[hybrid DFT (HSE06)] AgScS₂ (silver scandium sulfide) (space group P-3m1): computed minimum vertical gap between the valence and conduction bands = 2.35 eV
[r²SCANh] Bi4GeSe7 (space group P-3m1): computed minimum vertical gap between the valence and conduction bands = 1.23 eV, mass density = 7.03 g/cm^3, ΔE vs. competing phases = 26 meV per atom
[hybrid DFT (HSE06)] Sc2O2Se (space group P-3m1): computed minimum vertical gap between the valence and conduction bands = 2.92 eV
[hybrid DFT (HSE06)] Bi₂Sn₂Se₅ (bismuth tin selenide) (space group P-3m1): computed minimum vertical gap between the valence and conduction bands = 0.59 eV
[hybrid DFT (HSE06)] Tl₆WO₁₂ (thallium tungsten oxide) (space group R-3): computed minimum vertical gap between the valence and conduction bands = 1.37 eV
[DFT (r2SCAN)] CdCu₂S₃SeSn (space group Cm): computed minimum vertical gap between the valence and conduction bands = 0.23 eV
[hybrid DFT (HSE06)] K₂Pb₂O₃ (potassium lead oxide) (space group I2₁3): computed minimum vertical gap between the valence and conduction bands = 2.45 eV, computed fundamental gap including spin–orbit effects = 1.75 eV
[hybrid DFT (HSE06)] LiO₆SbTe (space group R3): computed minimum vertical gap between the valence and conduction bands = 3.24 eV
[hybrid DFT (HSE06)] ruarsite (RuAsS) (space group P21/c): computed minimum vertical gap between the valence and conduction bands = 1.96 eV
[hybrid DFT (HSE06)] BiO2 (space group C2/c): computed minimum vertical gap between the valence and conduction bands = 2.42 eV; vs observed: optical gap = 2.0 eV (monoclinic, powder, UV-Vis diffuse reflectance)
[hybrid DFT (HSE06)] GaAl₃O₆ (gallium aluminum oxide) (space group P-1): computed minimum vertical gap between the valence and conduction bands = 5.95 eV, mass density = 4.27 g/cm^3, ΔE vs. competing phases = 11 meV per atom; vs observed: GaAl3O6 (alloy, R-3c): band gap = 7.88 eV (film, XPS energy-loss onset)
[r²SCAN+rVV10] intermetallic LiYPtSn (space group F-43m): computed minimum vertical gap between the valence and conduction bands = 1.48 eV
[r²SCANh] thortveitite-type indium germanate (space group C2/m): computed minimum vertical gap between the valence and conduction bands = 3.72 eV, computed fundamental gap including spin–orbit effects = 3.73 eV, mass density = 5.72 g/cm^3, ΔE vs. competing phases = -9 meV per atom; vs observed: band gap = 4.43 eV
[r²SCAN+rVV10] TlScO2 (space group Pmmn): computed minimum vertical gap between the valence and conduction bands = 0.73 eV
[HSE06+D3] sodium cyanate (space group R3m): computed minimum vertical gap between the valence and conduction bands = 6.20 eV, mass density = 1.98 g/cm^3, ΔE vs. competing phases = 118 meV per atom; vs observed: density = 1.937 g/cm³ (F5_1 type)
[hybrid DFT (HSE06)] stannite Ag₂CdGeSe₄: computed minimum vertical gap between the valence and conduction bands = 0.88 eV, computed fundamental gap including spin–orbit effects = 0.78 eV